Benchmark for Be3(AsO4)2·2H2O (C2/c)

Volume. Calculations give 9.6 Å³/atom with r²SCAN+rVV10 and 9.87 Å³/atom with r²SCAN. In the lab it is 9.80 Å³/atom (120 K, diffraction).